Task: estimate the HSE06+D3 result for monoclinic Y₂CBrCl in #8 (ordered Cm structure).
Answer: volume 23.1 Å³ per atom

Task: estimate the PET-OMat-S (machine-learned potential) result for CdBiP in C2.
Answer: volume 29.0 Å³ per atom

Task: estimate the PBEsol result for monoclinic Al₃Te₂Se₂ in #12 (-0.75% (100) biaxial strain).
Answer: volume 22.7 Å³ per atom

Q: What does HSE06 give for rhombohedral LuInO₃ in #161?
A: The volume is 13.2 Å³ per atom.

Q: What does r2SCAN give for Nb3WFe2 in P4/mmm (spins alternating (110) planes)?
A: The volume is 15.4 Å³ per atom.

Q: What does LDA give for hexagonal MnB₂ in #191 (+2.4% uniaxial strain parallel to [0001])?
A: The volume is 7.3 Å³ per atom.
In experiments on unstrained MnB2 (P6/mmm), the volume is 7.93 Å³/atom (diffraction).

Q: What does PBEsol give for tetragonal YScSe in #129?
A: The volume is 21.1 Å³ per atom.

Q: What does PET-OMat-S (machine-learned potential) give for GaCoF6 in R-3 (at 10 GPa)?
A: The volume is 10.0 Å³ per atom.

Q: What does r2SCAN give for tetragonal K₂CdCl₂Br₂ in #139?
A: The volume is 31.7 Å³ per atom.

Q: What does mBEEF give for tetragonal CrCo in #123?
A: The volume is 10.3 Å³ per atom.

Q: What does PET-OMat-S (machine-learned potential) give for rhombohedral In₄BAs₃Sb₂ in #160 (+1.5% (112̄0) biaxial strain)?
A: The volume is 29.2 Å³ per atom.

Q: What does SevenNet-0 (machine-learned potential) give for triclinic Nb₃MoAl₄ in #2?
A: The volume is 16.6 Å³ per atom.

Q: What does LDA give for monoclinic Hf₂S₃ in #12?
A: The volume is 18.6 Å³ per atom.

Q: What does PBEsol give for tetragonal GeIn₂Te₄ in #82?
A: The volume is 35.0 Å³ per atom.

Task: estimate the r2SCAN+D4 result for trigonal Sb₄TeSe₃Cl₄ in #156.
Answer: volume 29.6 Å³ per atom

Task: estimate the PBEsol result for FeCo3Pt in P21/m.
Answer: volume 11.7 Å³ per atom

Task: estimate the LDA result for monoclinic Li₈TeSe₃O₁₆ in #3.
Answer: volume 9.7 Å³ per atom

Task: estimate the PET-OMat-S (machine-learned potential) result for tetragonal FeRh₃Al₂ in #123 (-2.4% (001) biaxial strain).
Answer: volume 13.3 Å³ per atom

Task: estimate the PET-MAD-S 1.6+D3(BJ) (machine-learned potential) result for Ga3Al5As8 in Cm (+2.25% uniaxial strain along [001]).
Answer: volume 22.8 Å³ per atom

Q: What does rVV10 give for triclinic C₁₄H₄Te₁₂ in #2?
A: The volume is 21.0 Å³ per atom.

Q: What does HSE06 give for tetragonal Be₂SnPbAs₄ in #82?
A: The volume is 22.5 Å³ per atom.

Q: What does r2SCAN+D3(BJ) give for C18H18Cl2N2O2 in P-1 (-1% biaxial strain in the (010) plane)?
A: The volume is 9.6 Å³ per atom.
Experimentally, unstrained C18H18Cl2N2O2 (P-1) has a volume of 10.47 Å³/atom (295 K, diffraction).

Task: estimate the r2SCAN result for triclinic Sc₂HfZr₂Co₂ in #1 (-1% uniaxial strain parallel to [100]).
Answer: volume 19.3 Å³ per atom

Task: estimate the MACE-MPA-0+D3(BJ) (machine-learned potential) result for monoclinic Cd₃SbBr₃ in #6.
Answer: volume 34.6 Å³ per atom

Task: estimate the HSE06 result for orthorhombic BaSrMgS₂I₂ in #65.
Answer: volume 30.8 Å³ per atom

Task: estimate the MACE-MPA-0 (machine-learned potential) result for PbMnZnF6 in P312.
Answer: volume 15.9 Å³ per atom

Task: estimate the r2SCAN+D3(BJ) result for hexagonal LaSeF in #194 (+2% (0001) biaxial strain).
Answer: volume 21.5 Å³ per atom

Task: estimate the GFN1-xTB (tight binding) result for rhombohedral AlB₆N₇ in #146.
Answer: volume 10.1 Å³ per atom

Q: What does PBEsol give for rhombohedral ordered Hg₀.₄Zn₀.₆S₀.₄Te₀.₆ in #160 (-1.5% uniaxial strain parallel to [11̄00])?
A: The volume is 26.8 Å³ per atom.

Q: What does WC give for orthorhombic Cs₃H₂F in #69?
A: The volume is 28.6 Å³ per atom.

Task: estimate the BEEF-vdW result for rhombohedral Ti₂RuCoSb₂ in #160.
Answer: volume 18.4 Å³ per atom

Q: What does PBEsol give for trigonal ordered In₀.₅Ga₀.₅P in #156 (-1.5% (0001) biaxial strain)?
A: The volume is 22.2 Å³ per atom.